DFT results

- SnGeS2Se2 (Cm, no. 8), sheet, 2 layers: DFT-LDA (remark: doubtful: the gap is so narrow that the bands may be crossed or inverted) computed E_g 0.10 eV
- Mg2SnO4 (Pbam), (010) surface, 4.9 Å film: GGA-PBEsol CBM depth below vacuum 3.29 eV
- perovskite MgGeO3 (Pnma): GGA-PBEsol ΔE_f -2.15 eV per atom [measured: MgGeO3 (phase not stated): formation enthalpy = -2.5046 eV/atom (298 K)]
- PtPd2Ni3Si3 (Amm2), (010) surface, 21.0 Å film: GGA-PBEsol electronic DOS in a window of about ±0.2 eV centered on the Fermi energy 0.273 states/eV per atom
- β-TaNO, (001)-oriented surface, 5.1 Å film: SevenNet-0 (machine-learned potential) E_surf 1.26 J m-2
- monoclinic WP2, (100)-oriented surface, 11.1 Å film: GGA-PBEsol vacuum work function 4.69 eV
- delta′-Ti2N (I4_1/amd, no. 141): GGA-PBEsol electronic DOS in a window of about ±0.2 eV centered on the Fermi energy 0.413 states/eV per atom
- Mg2AlN2I (I-4m2), Li substituting for Mg (4-fold site), 1 in 10: SevenNet-0 (machine-learned potential) substitution energy 1.38 eV
- Ti2GeSi3 (C2): r²SCAN electronic DOS in a window of about ±0.4 eV centered on the Fermi energy 0.336 states/eV per atom
- wurtzite CdTe (P63mc): HSE06@PBE computed E_g 1.48 eV [measured: CdTe (P63mc): band gap = 1.47 eV (film, UV-Vis absorption)]
- 2H-MoS2 (P6_3/mmc, no. 194), neutral S antisite on the Mo site (S_Mo), under +1% of biaxial strain in the (0001) plane, 24-atom cell, S-rich: DFT-LDA (remark: doubtful: it includes the strain energy of another functional's geometry) defect formation energy 2.31 eV
- LiPd2Sn, (110) film, about 9 Å thick, with Hf for the outermost Sn: r²SCAN (remark: doubtful) electronic DOS in a window of about ±0.2 eV centered on the Fermi energy 0.461 states/eV per atom